First-principles data

* P$_2$Rb$_2$S$_6$ in Immm, no. 71: r2SCAN+rVV10 average electron effective mass 0.90 m₀
* PtSiZr in F$\bar{4}$3m, no. 216: DFT (r2SCAN) net magnetization 0.00 μ_B/atom
* delafossite AgLuO$_2$ in R$\bar{3}$m, no. 166: r2SCAN+rVV10 calculated VBM–CBM gap 2.46 eV
* BiF$_4$K in Pmmn, no. 59: DFT (r2SCAN) (remark: with a line 99% as strong at 179 cm⁻¹) position of the strongest Raman peak between 120 and 400 cm⁻¹ 297 1/cm
* half-Heusler ErAuSn in F-43m: self-consistent phonons (a learned potential corrected by r2SCAN, on DFT's structure as the potential relaxed it when warm) F$_{vib}$(600 K, SCPH, r2SCAN-corrected MLIP) -215.4 meV atom⁻¹, SCPH volume V at T = 600 K with an interatomic potential corrected to the r2SCAN level 24.85 Å³/atom, SCPH anharmonicity parameter σ at T = 600 K with an interatomic potential corrected to the r2SCAN level 0.26, degree of anharmonicity σ at 600 K from SCPH with a machine-learned potential corrected to r2SCAN, neglecting zero-point vibrations 0.26
* BaLa$_2$O$_4$ in Fd$\bar{3}$m, no. 227: a learned potential, Reuss's bound at 300 K, on a structure that the potential relaxed and DFT didn't Reuss bulk modulus at 300 K from a machine-learning interatomic potential 93.9 GPa
* K$_5$P$_3$Sr$_2$ in P6$_3$mc, no. 186: a learned potential, Reuss's bound at 300 K, on a structure that the potential relaxed and DFT didn't Reuss bulk modulus at 300 K from a machine-learning interatomic potential 22.3 GPa
* Br$_4$InLi in I$\bar{4}$, no. 82: r2SCAN+rVV10 lowest optical phonon frequency at Γ 46 1/cm, highest zone-centre vibrational frequency including the LO shift 347 1/cm, mean wavenumber of the polar vibrational modes 85 1/cm
* β-NaFeO2-type magnesium tin nitride: DFT (r2SCAN) net magnetization 0.00 μ_B/atom
* Te$_4$Zr$_5$ in I4/m, no. 87: DFT (r2SCAN) average volume per atom 25.4 Å³/atom [experimental value: volume = 24.74 Å³/atom (293 K, diffraction)]
* As$_2$Na$_2$Si in Ibam, no. 72: r2SCAN+rVV10 lowest optical phonon frequency at Γ 74 1/cm, highest zone-centre vibrational frequency including the LO shift 429 1/cm
* In$_2$K$_2$O$_6$Pb in C2/m, no. 12: DFT (r2SCAN) electron density-of-states effective mass 0.41 m₀, electron effective mass in the lightest direction 0.35 m₀, maximum directional electron effective mass 0.59 m₀, splitting between the lowest and next conduction bands at the conduction band minimum 3.49 eV, DOS effective mass m$_d$* for holes 9.84 m₀, m$_h$* along the lightest direction 2.02 m₀
* Li2MnBr4 in Cmmm: r2SCAN+U+rVV10, averaged at 300 K mean hole effective mass m$_h$* 1.63 m₀
* C$_3$Gd$_2$Mo$_2$ in C2/m, no. 12: DFT (r2SCAN) average volume per atom 15.1 Å³/atom [experimental value: volume = 15.07 Å³/atom (293 K, diffraction)]
* Cs$_2$Ni$_3$Se$_4$ in Fmmm, no. 69: DFT (r2SCAN) (remark: without LO-TO splitting) highest Γ-point phonon frequency 297 1/cm
* Be$_2$NiRh in Fm$\bar{3}$m, no. 225: DFT-PBEsol formation enthalpy -0.60 eV atom⁻¹
* InK$_2$Pd$_2$ in P2$_1$/m, no. 11: DFT (r2SCAN) net magnetization 0.00 μ_B/atom
* silver tetrathiotungstate in I$\bar{4}$2m, no. 121: DFT (r2SCAN) average volume per atom 25.5 Å³/atom
* Br$_2$Cl$_2$Te in I$\bar{4}$2m, no. 121: hybrid DFT (HSE06) calculated VBM–CBM gap 3.61 eV
* BeSn2OF4 in P-1: r2SCAN+rVV10 volumetric mass density 4.96 g/cm^3, decomposition energy ΔE$_d$ (compound minus competing phases) 22 meV atom⁻¹, E$_{coh}$ per atom 4.73 eV atom⁻¹
* LiSmSiO4 in I-4: DFT (r2SCAN) formation enthalpy -3.17 eV atom⁻¹
* CuPbSr in P6$_3$/mmc, no. 194: DFT-PBEsol volumetric mass density 7.45 g/cm^3, density of states at the Fermi energy 1.01 per eV per atom
* LiS$_4$Zr$_2$ in Fd$\bar{3}$m, no. 227: a learned potential, quasi-harmonic to first order, on a structure that the potential relaxed and DFT didn't average linear thermal expansion coefficient at 300 K (machine-learning potential) 7.7 ×10⁻⁶ K⁻¹, MLIP-predicted mean CLTE, 300 K to 1000 K 8.9 ×10⁻⁶ K⁻¹, average Grüneisen parameter at 300 K from a machine-learning potential 0.84, (∂P/∂T)_V at 300 K from a machine-learned interatomic potential 1.48 MPa/K, linear thermal expansion coefficient along the a axis at 300 K from a machine-learning potential 7.7 ×10⁻⁶ K⁻¹, b-axis CTE at 300 K (ML potential) 7.7 ×10⁻⁶ K⁻¹
* AsCa$_3$Sb in R$\bar{3}$, no. 148: G0W0@r2SCAN (with r2SCAN's spin-orbit coupling added) calculated G0W0+SOC direct band gap 2.18 eV, calculated direct QP gap minus fundamental QP gap (G_0W_0, SOC included) 0.04 eV